Within PET-OMat-S (machine-learned potential), BaMg2PbSb (Pmm2) is found to have a B_0 of 33 GPa.

Sb substituting for S in a sheet of MoS2 (12.5% Sb) was studied in LAK (remark: doubtful), where its work function φ equals 5.16 eV.

Within rev-vdW-DF2, CdI2-type MgI2 (P-3m1) is found to have an average volume per atom of 34.1 Å³/atom. In the lab, MgI2 (P-3m1) shows a volume of 34.18 Å³/atom (150 K, diffraction).

YScB₂O₆ (R3̄, No. 148) was studied in DFT-PBEsol, where its theoretical widest DOS gap near the Fermi level E_F equals 4.444 eV and its theoretical E_gap (HOMO-LUMO) equals 4.444 eV.

A (010)-oriented film of CoCuSi₂ (slab thickness of about 11 Å, surface indexed in the ordered cell) was studied in DFT (r2SCAN), where its DOS near E_F (about ±0.2 eV) equals 0.469 states/eV per atom.

Within DFT (r2SCAN), a sheet of Ge4I5Br3 (remark: doubtful) is found to have a CBM depth below vacuum of 3.70 eV.

Within SevenNet-l3i5 (machine-learned potential), Ta₃CN₂ (0 1 0) (Cm, No. 8) (4.4 Å thin film) is found to have a specific surface energy of 2.79 J/m^2.

Li₂TaNbO₆ (C2, No. 5) was studied in DFT-PBE, where its hole effective mass (harmonic mean over directions) equals 1.579 m0.

Within DFT-PBE, Ru_{Co} in TiCoSi (P6̄2m, No. 189) (16.7% Ru substitution) is found to have a DOS near E_F (about ±0.4 eV) of 0.673 states/eV per atom, a spin polarisation in the vicinity of the Fermi level of 0.87 % and a maximum spin magnetic moment on a single atom of 0.132 μ_B.

ordered PtGe₀.₅Si₀.₅ (P2₁/m, No. 11) was studied in MACE-MPA-0 (machine-learned potential), where its B_0 equals 171 GPa.

Within DFT (r2SCAN), Au₂In₃Sn (101̄1) (R3̄m, No. 166) (8.0 Å thin film) (remark: doubtful: it includes the strain energy of another functional's geometry) is found to have a specific surface energy of 0.64 J/m^2.

The (311) surface of AuGe2 (Fm-3m) (9.3 Å film) was studied in MS2, where its DOS near E_F (about ±0.2 eV) equals 0.331 states/eV per atom.